When zincblende GaSb(110) surface (space group F-43m, No. 216) (8.8-Å-thick slab) is calculated with GGA-PBE, the VBM depth below vacuum is 4.53 eV. In experiments on it, the ionisation energy is 4.76 eV (single crystal, (110) face, photoelectric threshold).
We ran GGA-PBEsol on Fe2P-type BaCl2(10-10) surface (6.9-Å-thick slab) and found that its VBM depth below vacuum is 7.53 eV.
When TiSiN2O(010) surface (space group Cc, No. 9) (8.7-Å-thick slab) is calculated with DFT-LDA, the VBM depth below vacuum is 5.44 eV.
We ran SCAN on a sheet of WMoTe4 (space group C2/m) (2 layers) and found that its VBM depth below vacuum is 4.82 eV.
When Ga3AsSb2(110) surface (space group Cmc21, No. 36) (8.3-Å-thick slab) is calculated with GGA-PBEsol, the VBM depth below vacuum is 4.88 eV.
When a sheet of Sb2SeTe2 (space group R3m) (1 layer) is calculated with HSE06@PBE (remark: doubtful), the VBM depth below vacuum is 5.51 eV.
When a two-dimensional crystal of 3R-MoS2 (space group R3m, No. 160) (5 layers thick) is calculated with PBE+D3(BJ) (remark: doubtful), the VBM depth below vacuum is 5.00 eV. Experimentally, MoS2 (2H monolayer, P63/mmc) has an ionisation energy of 6.02 eV (monolayer, UPS).
When NaCl-type SnSe(110) surface (12.6-Å-thick slab) is calculated with SCAN, the VBM depth below vacuum is 4.52 eV. Measurements on SnSe (orthorhombic (GeS-type, Pnma)) find an ionisation energy of 4.92 eV ((100) face, XPS secondary cut-off).
We ran GGA-PBE on alpha-quartz SiO2(0001) surface (9.2-Å-thick slab) and found that its VBM depth below vacuum is 8.36 eV. As measured, SiO2 (amorphous) has an ionisation energy of 9.4 eV.
We ran GGA-PBE on B2 KCl(110) surface (16.3-Å-thick slab) and found that its VBM depth below vacuum is 5.56 eV. In experiments on KCl (Fm-3m), the ionisation energy is 8.72 eV (photoelectric threshold).
We ran DFT-LDA on a two-dimensional crystal of GeP (space group C2/m, No. 12) (1-layer) and found that its VBM depth below vacuum is 5.65 eV.
We ran r²SCAN on the (11-20) surface of MgZnO2 (space group R3m) (6.4 Å film) and found that its VBM depth below vacuum is 5.62 eV.